| formula | space group | system | theory | remark | result | lab value |
|---|---|---|---|---|---|---|
| FeS | P4/nmm, No. 129 | ultrathin sheet, 1-layer | r2SCAN+rVV10 | - | cleavage energy 0.40 J/m² | - |
| Cd₂SrPSb(112̄0) surface | P3m1, No. 156 | slab thickness = 4.5 Å | MACE-MPA-0 (machine-learned potential) | - | surface energy 0.49 J/m² | - |
| HfN(101̄0) surface | P6₃/mmc, No. 194 | slab thickness = 8.2 Å | PET-OMAD-S (machine-learned potential) | - | surface energy 2.04 J/m² | - |
| hexagonal Pd₂Ge(101̄0) surface | P6̄2m, No. 189 | slab thickness = 5.8 Å | DFT-PBEsol | - | surface energy 1.57 J/m² | - |
| WMoS4 | P-3m1 | Sb substituting for Mo, 1 in 8 | PBE+D3(BJ) | - | cell length a 3.186 Å; lattice parameter c 24.07 Å; mean dopant–neighbour distance over the 6 closest atoms 2.517 Å; change in average atomic volume 1.637 % | - |
| BaSrCoMnO5 | Pmmm | - | DFT-PBE | - | enthalpy of formation -2.00 eV/atom | - |
| ordered Ga₀.₅Al₀.₅As | Cm, No. 8 | selenium dopant on an arsenic site (site 1 of 4), biaxially strained by -0.8% in (100) (hexagonal {0001}), doped with 25% selenium | DFT-PBEsol | doubtful | cell length a 15.05 Å | - |
| AgInS2 | Ama2 | - | DFT-PBEsol | - | cell length a 8.185 Å; length of lattice vector b 8.168 Å; lattice parameter c 11.46 Å; ρ 4.973 g/cm³; average nearest-neighbor distance ⟨d_NN⟩ 2.452 Å; average distance between Ag and its 4 nearest neighbours 2.493 Å | AgInS2 (chalcopyrite, I-42d): density = 5 g/cm³ (low-temperature form) |
| wurtzite CdSe(101̄0) surface | P6₃mc, No. 186 | slab thickness = 3.8 Å | DFT-PBEsol | doubtful: it includes the strain energy of another functional's geometry | surface energy 0.27 J/m² | - |
| MoTaTe₂Se₂ | - | ultrathin sheet | DFT-PBEsol | - | ΔE_mix vs. isostructural 2D TaMoTe₄ and 2D TaMoSe₄ 0.421 meV atom⁻¹ | - |
| HgPbSTe | R3m, No. 160 | neutral vacancy on the sulfur sublattice, 32-atom host supercell, chemical potentials taken from the elemental phases | PBE+D3(BJ) | doubtful: it includes the strain energy of another functional's geometry | formation energy E_f 1.21 eV | - |
| ordered LiTa₀.₅Nb₀.₅O₃ | C2, No. 5 | - | DFT-PBE | doubtful: the cell and its end members may not have kept one structure | mixing enthalpy with respect to C2/m LiNbO₃ and C2/m LiTaO₃ 0.854 meV atom⁻¹ | - |
| Sn₂Mo | P6₂22, No. 180 | neutral vacancy on the tin sublattice, 27-site supercell | DFT (LDA) | - | average outward relaxation of the first-neighbor shell around the defect -0.100 Å; largest displacement of a host atom 0.425 Å | - |
| Zr₂CN(110) surface | P4/mmm, No. 123 | slab thickness = 4.7 Å | WC | - | DOS near E_F (about ±0.2 eV) 0.337 states/eV per atom | - |
| HfTiO4 | Pmc21 | neutral O vacancy (next to 2 Ti), 24-atom cell, from the pure elements | DFT-r2SCAN | - | formation energy E_f 6.16 eV | - |
| NiCo₃SiGe | Pm, No. 6 | - | DFT-PBE | - | cell length a 4.998 Å; length of lattice vector b 3.754 Å; lattice parameter c 7.182 Å; conventional unit cell angle β 90.68 degrees | - |
| VTiHf₂O₈ | Cm, No. 8 | nitrogen dopant on an oxygen site (next to 1 Hf, 1 Ti and 1 V), 6.25% N substitution | DFT-PBEsol | - | M_tot per cell 0.998 μ_B; largest local spin magnetic moment μ_spin 0.762 μ_B | - |
| SnGe₂O₆ | C2/c, No. 15 | - | DFT-r2SCAN | - | average volume per atom 13.3 Å3/atom | - |
| HfZrO4 | P21 | (001) surface, 15.6 Å film | HSE06@PBE | - | electron affinity (EA) 1.29 eV | - |
| Ru₂TaTi(110) surface | P4/mmm, No. 123 | slab thickness = 4.4 Å | LDA (VWN) | - | DOS near E_F (about ±0.2 eV) 0.800 states/eV per atom | - |
| W3MoSe4Te4 | Pm | neutral Mo-on-W antisite (next to 2 Se, 4 Te and 2 W), 24-atom cell | rVV10 | - | calculated energy of the lowest unoccupied state relative to the highest occupied state 0.000 eV | - |
| cubic SrCl₂ | - | calcium dopant on a strontium site, site fraction 1/16 | DFT-r2SCAN | - | calculated largest E_g near the Fermi energy 5.866 eV; calculated energy of the lowest unoccupied state relative to the highest occupied state 5.866 eV | undoped SrCl2 (Fm-3m): band gap = 7.5 eV (Cl K and L2) |
| PdRuSi₄(112̄0) surface | R3̄m, No. 166 | slab thickness = 4.0 Å | DFT-PBE | - | average nearest-neighbor distance ⟨d_NN⟩ 2.424 Å; geometric slab thickness excluding atomic radii 2.397 Å; minimum atomic pair distance r_min 2.343 Å | - |
| A15 AuNb₃ | - | - | DFT-PBEsol | - | cell length a 5.174 Å; ρ 11.40 g/cm³; average nearest-neighbor distance ⟨d_NN⟩ 2.663 Å; average distance between Au and its 12 nearest neighbours 2.892 Å | a = 5.2 Å (A15) |